First-principles data

crystal, space group, measured, functional, volume [Å³/atom]
Ge₇Si, P-43m, -, CHGNet 0.3.0 (machine-learned potential), 23.4
Ga₈SSe₆Te, Cm, -, PBE+D3(BJ), 24.7
GeTiO3, R-3, -, r2SCAN+rVV10, 13.8
CdLi₂O₄Si, C222₁, CdLi2O4Si (Pnma): volume 11.11 Å³/atom (diffraction), PBE+D3, 11.9
N₃Sc₂Y, Cmcm, -, DFT-PBE, 12.6
MgO₂Zn, P3m1, -, DFT-r2SCAN, 11.8
Zn4S3Te, Amm2, -, MACE-MPA-0 (machine-learned potential), 22.4
Ge₂Si₄Ti₃, C222, -, DFT-PBE, 14.8
AgLaO₂, P6₃/mmc, -, DFT-PBE, 19.7
C14 Os₂Zr, -, volume 16.57 Å³/atom (diffraction), DFT-PBEsol, 16.5
CoFeMnNi, P4mm, -, DFT-PBE, 11.9
HfS₂Si₂Zr, Imma, -, RPBE, 17.2
MoS₆Te₂W₃, Pm, -, PET-OMat-S+D3(BJ) (machine-learned potential), 19.5
In2AlGa5N2As6, Cm, -, DFT-PBE, 21.4
zinc blende indium monoantimonide, -, volume 34.12 Å³/atom (diffraction), DFT (LDA), 33.5
AuCuSn2, P-3m1, -, DFT-PBE, 21.5